CuAu-ordered GaInSb2
functional: PBEsol
lowest zone-centre optic mode frequency (negative when imaginary): 41.46 cm⁻¹

Na2MgCd (space group P6_3/mmc, no. 194), uniaxially strained by +1.5% along [1-100]
functional: PBE
remark: without LO-TO splitting
highest-frequency Γ mode without LO–TO splitting: 195 cm⁻¹

Mg4SnGeSi2N8 (space group P1, no. 1), uniaxial strain ∥ [100]: +2.25%, transverse dimensions constant
functional: PET-OMAD-S (machine-learned potential)
total energy per atom referenced to zero strain: 4.535 meV per atom
uniaxial stress σ (positive in tension): 5.524 GPa

PtAgGa4 (space group P4/mmm, no. 123)
functional: SevenNet-l3i5 (machine-learned potential)
remark: without LO-TO splitting
highest-frequency Γ mode without LO–TO splitting: 183 cm⁻¹

CaHfAg2Sn4 (space group P4/mmm, no. 123)
functional: PET-OMat-S (machine-learned potential)
C44: 17.71 GPa

Ti4ZnSnN2 (space group P-6m2, no. 187)
functional: MS2
remark: doubtful: it includes the strain energy of another functional's geometry
formation energy from the elements: -1.09 eV per atom

AgAlO2 (space group P63/mmc)
functional: GW (G0W0@PBE)
calculated energy band gap: 2.59 eV
experiment: AgAlO2 (Pna21): band gap = 2.83 eV

MoFeGa2Ge2 (space group P-4m2), -1.6% uniaxial strain along [100]
functional: PET-OMat-S (machine-learned potential)
total energy per atom referenced to zero strain: 0.434 meV per atom
uniaxial stress σ (positive in tension): -0.606 GPa